Simulation summary

Compound, Space group, System, Theory, Volume per atom [Å3/atom], lab value
K₂LiMnF₆, I4/mmm, -, r2SCAN+U, 13, -
Sr₃NiPtO₆, R-3c, -, r2SCAN meta-GGA, 13, -
CoMo₂N₃, P-31m, -, r2SCAN meta-GGA, 10, -
As₃SeCl, P31m, -, r2SCAN+rVV10, 27, -
TaMnBe, Cmcm, -, r2SCAN meta-GGA, 13, -
CsMnHP₃O₁₀, C2, -, r2SCAN meta-GGA, 15, volume = 14.49 Å³/atom (diffraction)
Rh₃Sn, I4/mmm, -, DFT (PBE), 15, -
RuP, Pnma, -, r2SCAN meta-GGA, 13, -
ZrTa₇WS, P4/nmm, without spin polarization, DFT (PBE), 18, -
SrGa₂S₄, Cccm, -, r2SCAN+rVV10, 23, -
Bi₂O₃, Pmc2₁, without spin polarization, r2SCAN meta-GGA, 16, Bi2O3 (P-421c): volume = 16.88 Å³/atom (diffraction)
NaLiS, P-62m, -, r2SCAN meta-GGA, 17, -
HfCr₂B₂, I4/mmm, -, r2SCAN meta-GGA, 11, -
CaLa₂VO₆, P2₁/c, -, r2SCAN+U, 13, -
SrCaFeNbO₆, F-43m, -, r2SCAN+U, 12, -
La₂SI₂, P-3m1, -, DFT (PBE), 38, -
BaPdSi₂, P4/nmm, -, r2SCAN meta-GGA, 24, -
PdTeS, P2₁2₁2₁, -, r2SCAN+rVV10, 23, -
Np₂Co₂In, P4/mbm, -, r2SCAN meta-GGA, 19, -
AcOBr, P4/nmm, -, vdW-DF3-opt2, 23, volume = 22.62 Å³/atom (diffraction)
RhTi₂Te₄, P-3m1, -, r2SCAN+D4, 24, -
cubic ZrO₂, Fm-3m, -, r2SCAN+rVV10, 11, volume = 11.34 Å³/atom (diffraction)
NaAgMnCl₄, P2/m, -, r2SCAN+U+rVV10, 23, -
Li₂FeO₃, Cc, -, r2SCAN+U, 9, -